Formula; Symmetry; Case; Method; Result; experiment
Li2TeCl6; P-31m; -; r²SCAN; "crystal density 2.90 g cm⁻³; cohesive energy E_c 2.74 eV/atom"; -
AlCuLi2; #166; -; linear response in PBEsol; EPC constant λ 0.34; -
LiSnSb2; R-3m; -; r²SCAN; ΔE_f -0.06 eV/atom; -
Zn2Rh5MgB2; #127; -; a learned potential, quasi-harmonic to first order, on a structure that the potential relaxed and DFT didn't; axial thermal expansivity (1/c)(dc/dT) at 300 K from an ML potential 8.0 ×10⁻⁶ K⁻¹; -
Pd7Mo5Mg8; #123; wavelength: 633, thickness: 10; PBEsol; "minimum ħω_p over polarizations 3.14 eV; intermediate-to-maximum principal plasma frequency ratio 1; R at 633 nm 66 %; −ε_1/ε_2 at 633 nm 0.64; color coordinate L* 83; CIELAB red–green component 1"; -
Pd4RhScH4; #65; -; r²SCAN; line resistivity at 8 nm linewidth and 300 K (square cross-section, r2SCAN) 64.2 micro-ohm cm; -
antifluorite K2S; -; -; HSE06; ΔE_f -1.15 eV/atom; formation enthalpy -367.8 kJ/mol (298 K)
Zn2Sr; #74; -; r²SCAN; "crystal density 5.16 g cm⁻³; energy above the convex hull of competing phases -19 meV atom⁻¹; density of states at the Fermi level 0.54 per eV per atom"; -
Mg9Se8I2; #164; -; r²SCAN; "crystal density 4.24 g cm⁻³; energy above the convex hull of competing phases 35 meV atom⁻¹; cohesive energy E_c 3.41 eV/atom"; -
BiNaSe2; #141; -; r2SCAN+rVV10; "crystal density 6.25 g cm⁻³; energy above the convex hull of competing phases 33 meV atom⁻¹; cohesive energy E_c 3.10 eV/atom"; BiNaSe2 (NaCl type, disordered cations, Fm-3m): density 6.4 g/cm³ (powder, pycnometer)
211 MAX phase AlHf2C; -; -; r²SCAN; ΔE_f -0.77 eV/atom; -
Ta3O7F; Pmma; -; r2SCAN+rVV10; ΔE_f -3.16 eV/atom; -
GaSeCl; Pnnm; -; r2SCAN+D4; V/N 25.3 A^3/atom; -
Mo2CuK3O8; #15; -; r²SCAN; ΔE_f -2.04 eV/atom; -
Zn3Au2Ca; #191; -; r²SCAN; V/N 18.3 A^3/atom; -
CsOH; #36; -; at 0 K, r2SCAN; "maximum clamped Pockels coefficient r^S 2.89 pm/V; maximum clamped electro-optic figure of merit n³r 13.5 pm/V; best-direction ratio of clamped n³r to the dielectric constant along the field 1.11 pm/V"; -
KMgHF2; P-3m1; -; HSE06; computed smallest valence-to-conduction band separation at the same k-point 6.42 eV; -
BiGeNbO6; #149; -; r2SCAN+rVV10; "crystal density 6.90 g cm⁻³; energy above the convex hull of competing phases 68 meV atom⁻¹; cohesive energy E_c 5.52 eV/atom"; -
Na2S2O8; #2; -; HSE06; computed smallest valence-to-conduction band separation at the same k-point 6.21 eV; -
LiCoS2; P-3m1; carriers: holes; PBEsol, with HSE06's band energies; "relative contribution of acoustic modes to the resistivity of holes, to the nearest 5% 15 %; hole density-of-states effective mass (HSE06 bands) 2.37 mₑ"; -
PtSr2; #166; -; r2SCAN+rVV10; V/N 37.8 A^3/atom; -
GaPtMg; #216; -; PBEsol; V/N 18.4 A^3/atom; -
Hg3SO4; #5; -; HSE06; computed smallest valence-to-conduction band separation at the same k-point 3.06 eV; -
BiBr; C2/m; -; r2SCAN+rVV10; ΔE_f -0.53 eV/atom; -
Ba2AsI; #166; -; r²SCAN; high-frequency dielectric constant ε_∞ (r2SCAN) 5.51; -
SnMgCa; #62; -; r²SCAN; V/N 26.9 A^3/atom; volume 26.68 Å³/atom (diffraction)
AuNaS; #63; -; HSE06; V/N 24.0 A^3/atom; -
Pb3Ti2Br4; P-3m1; -; r2SCAN, from the optical spectrum; Drude plasma frequency 4.22 eV; -
NiYC; #131; temperature: 1200; PET-MAD; "mean linear thermal expansion coefficient from 300 to 1200 K by molecular dynamics with a universal interatomic potential 7.6 ×10⁻⁶ K⁻¹; thermal expansion anisotropy (max − min over the cell axes) from 300 K to 1200 K in MD with a universal interatomic potential 5.3 ×10⁻⁶ K⁻¹"; -
Tl2PtCl6; Fm-3m; gap: HSE06, wavelength: 589, thickness: 500; r2SCAN+rVV10 with independent particles and HSE06's gap, at 589 nm; "index of refraction at 589 nm 2.26; 589 nm birefringence 0.000"; -
CsNO2; Amm2; -; r2SCAN+rVV10; V/N 19.9 A^3/atom; -
AcPbO2Cl; #63; -; r²SCAN; "crystal density 7.85 g cm⁻³; energy above the convex hull of competing phases 39 meV atom⁻¹; cohesive energy E_c 5.24 eV/atom"; -